DFT results

orthorhombic Ir2SnB2 (Fddd, no. 70) by DFT-PBE -> volume per atom 15.0 Å3/atom
Ba2ZnWO6 (Fm-3m) by an optimally tuned hybrid (PBE-based) -> short-range HFX fraction αSR (tuned) 21.3 %, spread of the Wannier function used for tuning 1.53 Å²
CaBe2Ge2-type SrPt2As2 by DFT (r2SCAN) -> modulus of rigidity (G) 25 GPa, Young's modulus (Y) 69 GPa
orthorhombic Rb3Mn2Cl8 (Amm2, no. 38) by r2SCAN+U -> heat of formation -1.81 eV per atom
SrRh3Si2 (P6/mmm) by DFT (r2SCAN) -> crystal density 7.51 g cm⁻³, cohesion energy 5.51 eV per atom, density of states at the Fermi energy 0.29 per eV per atom
tetragonal lithium boronitride (Li3BN2) (P42/mnm, no. 136) by r2SCAN, on the structure from r2SCAN, of the electrons alone -> refractive index from the r2SCAN meta-GGA 1.909, r2SCAN birefringence 0.060
hexagonal Nb2Co3Ga (P63/mmc, no. 194), NSP calculation by DFT (r2SCAN) -> heat of formation -0.14 eV per atom
tetragonal PbBiS2F (P4/nmm, no. 129) by vdW-DF3-opt2 -> total magnetic moment per atom 0.00 μB/atom
hexagonal KAs4O6I (P6/mmm, no. 191) by hybrid DFT (HSE06) -> computed direct gap Eg^dir 4.19 eV
BP (I-43d) by hybrid DFT (HSE06) -> computed energy band gap 1.07 eV; vs measured: BP (F-43m): band gap 2.0 eV (300 K)
Ca2UMoO6 (P21/c) by r2SCAN+U -> total magnetic moment per atom 0.40 μB/atom
monoclinic NiFeF6 (P21/c, no. 14) by r2SCAN+U -> crystal density 3.98 g cm⁻³, signed distance to the hull of all other phases (positive above) 28 meV atom⁻¹
orthorhombic Co2VN3 (Cmc21, no. 36) by DFT (r2SCAN) -> heat of formation -0.35 eV per atom
tetragonal lead bromide fluoride (PbBrF) (P4/nmm, no. 129) by DFT (r2SCAN) -> bulk modulus 38 GPa
HfTi2Ni9 (C2/m), no spin by DFT (r2SCAN) -> crystal density 9.42 g cm⁻³, cohesion energy 5.27 eV per atom, density of states at the Fermi energy 0.231 per eV per atom
BeAlMoO4 (Pnma) by r2SCAN+U -> heat of formation -2.80 eV per atom